Calculated properties

Zr4Rh4SbAs3 in P-43m by HSE06 hybrid DFT => theoretical minimum vertical band gap 1.780 eV, hole conductivity effective mass (directional harmonic mean) 0.332 m_0
C30H12O4 in P-1 by DSH => theoretical minimum vertical band gap 2.705 eV; vs measured: C30H12O4 (P-1): optical gap = 2.2 eV (film, UV-vis absorption onset)